- Rb4PCl (space group Pmn21, orthorhombic): PET-OMat-S (machine-learned potential) V/N 43 Å³ per atom
- GaIn (space group Pm-3m, cubic): PET-OMat-S (machine-learned potential) V/N 24 Å³ per atom
- Ti2PbBaO6 (space group Amm2, orthorhombic): MACE-MPA-0 (machine-learned potential) V/N 13 Å³ per atom
- Mg3F2Br4 (space group I4/mmm, tetragonal): PET-MAD-S 1.6 (machine-learned potential) V/N 25 Å³ per atom
- BSbO4 (space group I-4, tetragonal): MACE-MPA-0 (machine-learned potential) V/N 14 Å³ per atom
- CuNiFeCr (space group P4mm, tetragonal): PET-OMat-S (machine-learned potential) V/N 11 Å³ per atom
- TiCrH (space group Amm2): PET-OMat-S (machine-learned potential) V/N 10 Å³ per atom
- cubic perovskite RuBaO3 (space group Pm-3m, cubic): SevenNet-0 (machine-learned potential) V/N 13 Å³ per atom; vs measured: RuBaO3 (R-3m): volume 13.78 Å³/atom (diffraction)
- AlGa3In4N8 (space group Pm, monoclinic): PBE V/N 14 Å³ per atom
- GaTlTe2 (space group I4/mcm, tetragonal): PET-OMat-S (machine-learned potential) V/N 32 Å³ per atom; vs measured: volume 30.48 Å³/atom (diffraction)
- MoW3O12 (space group P4/mmm, tetragonal): MACE-MPA-0 (machine-learned potential) V/N 14 Å³ per atom
- Sn2ZrHfS8 (space group Pm, monoclinic): rev-vdW-DF2 V/N 23 Å³ per atom
- NiAs-type SnCu (space group P63/mmc): PBE+D3(BJ) V/N 19 Å³ per atom; vs measured: volume 19.33 Å³/atom (diffraction)
- Sc3GaO6 (space group R3): AM05 V/N 11 Å³ per atom
- SnTiSr2O6 (space group P4mm, tetragonal): LDA V/N 12 Å³ per atom
- Pt3PdSc4Sb4 (space group P-43m, cubic): MACE-MPA-0 (machine-learned potential) V/N 22 Å³ per atom